zinc-blende GaAs (F-43m), -4.5% uniaxial strain along [111] by MS2 (remark: without LO-TO splitting) => maximum zone-center phonon frequency (no LO-TO splitting) 290 1/cm; vs expt.: unstrained GaAs (F-43m): highest zone-centre phonon = 267.5 cm⁻¹ (zone-centre TO phonon)
ordered Ge<sub>0.125</sub>Si<sub>0.875</sub> (P-43m, #215) by MACE-MPA-0 (machine-learned potential) (remark: without LO-TO splitting) => maximum zone-center phonon frequency (no LO-TO splitting) 411 1/cm